Simulation summary

When Ba3Bi4O9 (R32) is calculated with DD-r²SCANH+SOC, the calculated Eg is 1.9 eV. When GaSb3Zr2 (P-4m2, #115) is calculated with PBEsol (remark: without LO-TO splitting), the highest-frequency Γ mode without LO–TO splitting is 206 cm⁻¹. We ran GAM on BaSrCaF6 (Imm2) and found that its average high-frequency dielectric constant is 2.270 and its zero-frequency electronic refractive index (directional average) is 1.507. Experimentally, BaSrCaF6 (alloy, Fm-3m) has a refractive index of 1.4527 (at 633 nm, prism refractometer). We ran LDA on AsCsNa2 (R3m, #160) and found that its atomic volume is 34 A^3/atom. We ran mBEEF on O6PbSnTi2 (Amm2, #38) ((001)-plane biaxial strain: +2.4%) (remark: doubtful: it relaxed to a cell whose proportions differ from the given one's by over 8%) and found that its ΔE vs. the undeformed cell is 9.527 meV atom⁻¹ and its mean in-plane stress σ∥ (positive = tensile) is 4.326 GPa. When Be2Br5ClCs2 (Cm, #8) is calculated with PBEsol, the atomic volume is 32 A^3/atom. When δ-GaSe (P6_3mc, #186) (under uniaxial strain of +2% in the [1-100] direction, other dimensions fixed) is calculated with r²SCAN0, the calculated Eg is 2.5 eV. In experiments on GaSe (P63mc), the band gap is 2.3 eV (film, 3 layers, 77 K, scanning tunnelling spectroscopy). When GaInLuN5Sc2 (Imm2, #44) is calculated with HSE06, the highest phonon frequency at q = 0 for the cell used in the calculation is 672.1 cm⁻¹. When C2N4Ta3Ti3 (P3m1, #156) is calculated with r2SCAN, the average DOS within approximately ±0.4 eV of the Fermi level is 0.356 states/eV per atom. When K6O2S (P-31m) (at 6 GPa) is calculated with rev-vdW-DF2, the lowest zone-centre optic mode frequency (negative when imaginary) is -120.8 cm⁻¹. When Hg4MgS5SeZn (Cm, #8) is calculated with LDA (remark: doubtful: it includes the strain energy of another functional's geometry), the energy of mixing ΔE_mix (reference states: MgZn5S5Se and MgHg5S5Se, both in space group Cm) is 3.679 meV atom⁻¹. We ran PBEsol+D3(BJ) on rocksalt CdS (under uniaxial strain of +1% in the [111] direction, other dimensions fixed) and found that its ΔE vs. the undeformed cell is 0.657 meV atom⁻¹ and its uniaxial stress (tension positive) is 1.369 GPa. We ran HSE06 on Hf2Ge (I4/mcm) (-0.5% uniaxial strain along [110]) and found that its average DOS within approximately ±0.2 eV of the Fermi level is 0.347 states/eV per atom, its ΔE vs. the undeformed cell is 0.390 meV atom⁻¹ and its uniaxial stress (tension positive) is -1.077 GPa. When AuIn3P2Se2 (P-4m2, #115) (at the lattice parameters of AgIn3P2Se2) is calculated with HSE06, the calculated lowest direct bandgap is 0.235 eV. When Au3PdPt8 (C2/m, #12) is calculated with optB88-vdW (remark: doubtful: it includes the strain energy of another functional's geometry), the energy of mixing ΔE_mix (reference states: Pt2Pd and Pt2Au, both in space group I4/mmm) is -1.848 meV atom⁻¹. When AsCdGaO (R3m, #160) is calculated with MACE-MPA-0 (machine-learned potential), the formation energy from the elements is -0.8 eV per atom. When FeV2 (P-3m1, #164) is calculated with r2SCAN, the unit-cell edge length a is 4.073 angstrom, the lattice parameter c is 4.976 angstrom, the density ρ is 7.327 g/cm3, the average nearest-neighbor distance is 2.467 angstrom, the smallest first-neighbour distance of iron is 2.458 angstrom and the d_max from Fe to its first coordination shell is 2.518 angstrom. When AgCuTl2Se4 (I-42m) is calculated with TPSS (remark: doubtful: it includes the strain energy of another functional's geometry), the formation energy from the elements is -0.2 eV per atom. When B20 GeRu (P2_13, #198) (+1% uniaxial deformation along [110]) is calculated with PBEsol, the atomic volume is 14 A^3/atom. We ran r²SCAN-L on Ga4HfSb4Sc2Zr (I4mm, #107) and found that its average DOS within approximately ±0.4 eV of the Fermi level is 0.537 states/eV per atom and its energy of mixing ΔE_mix (reference states: HfSc3Ga4Sb4 and HfZr3Ga4Sb4, both in space group I4mm) is 18.05 meV atom⁻¹. When HfTiWSn (P4mm) is calculated with r2SCAN, the density ρ is 11.85 g/cm3, the average nearest-neighbor distance is 2.843 angstrom, the unit-cell edge length a is 3.434 angstrom, the lattice parameter c is 6.287 angstrom and the average distance from the W site to its 14 nearest neighbors is 3.049 angstrom. When Cu2ZnSiSSe3 (Cm) (+0.8% biaxial strain in the (001) plane) is calculated with r2SCAN, the calculated lowest direct bandgap is 0.952 eV. We ran PBEsol on L12 CoNi3 and found that its magnetic moment per atom is 0.9 μB/atom. When Co0.25Ni0.75 (alloy, fcc, Fm-3m) is measured, the saturation moment per atom is 0.876 μB (298 K). When AlCo2Pt2 (C2/m, #12) is calculated with PBEsol, the density ρ is 13.74 g/cm3, the average nearest-neighbor distance is 2.534 angstrom, the unit-cell edge length a is 8.096 angstrom, the b is 3.762 angstrom, the lattice parameter c is 5.689 angstrom and the angle β between the conventional lattice vectors a and c is 131.7 °. When InLiNa4O4 (C2, #5) is calculated with GAM (remark: doubtful: it includes the strain energy of another functional's geometry), the energy of mixing ΔE_mix (reference states: Li5InO4 and Na5InO4, both in space group C2/m) is 29.58 meV atom⁻¹. We ran PBEsol on Ta2SiB (P63/mmc) and found that its atomic volume is 14 A^3/atom. We ran r²SCAN+rVV10 on Ni3Au3Pd2 (C222) and found that its magnetic moment per atom is 0.4 μB/atom. We ran PBEsol on RuSi2W (P-6m2, #187) and found that its formation energy from the elements is -0.3 eV per atom. When HfIn3N3Zr5 (Cm, #8) is calculated with PBEsol, the ΘD (elastic) is 415.2 K. We ran LDA on TaNi2Sn (Fm-3m) and found that its single-crystal elastic constant C44 is 90.91 GPa, its polycrystalline Poisson's ratio ν (Hill average) is 0.391, its polycrystalline P-wave velocity is 4.770 km s⁻¹, its S-wave velocity of the polycrystalline material is 2.014 km s⁻¹ and its ΘD (elastic) is 281.7 K. We ran LDA on Ba2GeO6Zr (Fm-3m, #225) and found that its formation energy from the elements is -3.2 eV per atom. When S2Sn (I-42d, #122) is calculated with PBEsol, the average high-frequency dielectric constant is 5.918, the zero-frequency electronic refractive index (directional average) is 2.433 and the Δn (ne − no) is 0.103. Experiment gives S2Sn (CdI2 type, P-3m1) a size of the birefringence of 0.69 (single crystal, at 690 nm). Experiment gives S2Sn (P-3m1) an electronic permittivity of 5.7 (along c) and a refractive index of 2.16 (along c).